Calculated properties

## MgZnSe₂ (magnesium zinc selenide) (space group No. 1)
HSE06 results
computed maximum gap around the Fermi energy: 2.905 eV
computed energy gap between occupied and unoccupied states: 2.905 eV

## InAl₂N₃ (indium aluminum nitride) (space group No. 146)
HSE06 results
computed maximum gap around the Fermi energy: 3.255 eV
computed energy gap between occupied and unoccupied states: 3.255 eV

## ZrWMoS₆ (zirconium tungsten molybdenum sulfide), neutral molybdenum-on-sulfur antisite defect (next to 2 Mo and 1 W) in a sheet, 27 atoms/cell
HISS results
remark: doubtful
computed maximum gap around the Fermi energy: 0.357 eV

## CuCr₄AlSe₈ (copper chromium aluminum selenide) (space group No. 216), iodine-for-selenium substitution (next to 3 Cr and 1 Cu), 12.5% I doping
AM05 results
computed maximum gap around the Fermi energy: 0.328 eV
computed energy gap between occupied and unoccupied states: 0.000 eV

## C₂NH₈Br (space group No. 11), tellurium-for-bromine substitution, 1 out of 4
evGW@r2SCAN results
remark: doubtful
computed maximum gap around the Fermi energy: 3.592 eV

## UPbO₄ (uranium lead oxide) (space group No. 57), sulfur-for-oxygen substitution (2-fold site), 3.12% S doping
r2SCAN results
computed maximum gap around the Fermi energy: 1.568 eV
computed energy gap between occupied and unoccupied states: 1.568 eV

## Cu₂ZrSSeTe (space group No. 2)
r2SCANh results
computed maximum gap around the Fermi energy: 0.792 eV
computed energy gap between occupied and unoccupied states: 0.792 eV

## W₂Se₃Te, sulfur-for-selenium substitution (site 1 of 3) in a sheet, 16.7% S doping
HSE06 results
computed maximum gap around the Fermi energy: 0.302 eV
computed energy gap between occupied and unoccupied states: 0.302 eV

## Ba₂AuO₂Cl (space group No. 166)
r2SCAN+D3(BJ) results
computed maximum gap around the Fermi energy: 2.615 eV
computed energy gap between occupied and unoccupied states: 2.615 eV

## PbVO₃Cl (space group No. 62), neutral oxygen-site vacancy (2-fold site), 48 atoms/cell
DD-RSH-CAM results
remark: doubtful
computed maximum gap around the Fermi energy: 3.550 eV
experiment: undoped PbVO3Cl (Pnma): band gap 2.25 eV (powder, diffuse reflectance)

## KH4MnO2Cl3 (space group P-1), neutral O interstitial, 44-atom cell
PBEsol results
computed maximum gap around the Fermi energy: 1.522 eV
computed energy gap between occupied and unoccupied states: 1.522 eV

## K₂N₂O₅ (space group No. 1)
HSE06 results
computed maximum gap around the Fermi energy: 4.301 eV
computed energy gap between occupied and unoccupied states: 4.301 eV